Calculated properties

| Compound | Symmetry | Functional | Bulk modulus K [GPa] | measured |
|---|---|---|---|---|
| lanthanum rhodium selenide (LaRhSe₃) | Pnma | r2SCAN+rVV10 | 90 | - |
| Sr₄SiP₄ | P4̄3n | r2SCAN+rVV10 | 55 | - |
| Hf₅BN₄ | I4/m | r²SCAN | 255 | - |
| Cu6Sn5 | C2/c | r²SCAN | 94 | bulk modulus 84.4 GPa (ultrasonic pulse-echo) |
| CrB-type yttrium monosilicide | - | r²SCAN | 93 | - |
| bismuth rhodium sulfide (BiRhS) | P2₁3 | r2SCAN+rVV10 | 125 | - |
| Dy-Ni-Ga compound DyNi₂Ga | Pna2₁ | r²SCAN | 126 | - |
| silver tin telluride (Ag₃SnTe₄) | I4̄2m | r2SCAN+rVV10 | 47 | - |
| Hf-Nb-Mo compound HfNb₂Mo | Fm3̄m | r²SCAN | 173 | - |
| CoSn | P6/mmm | r²SCAN | 111 | - |
| NaInSe2 | Fd-3m | r2SCAN+rVV10 | 49 | - |
| samarium aluminum sulfide (Sm₃AlS₆) | Cmc2₁ | r²SCAN | 68 | - |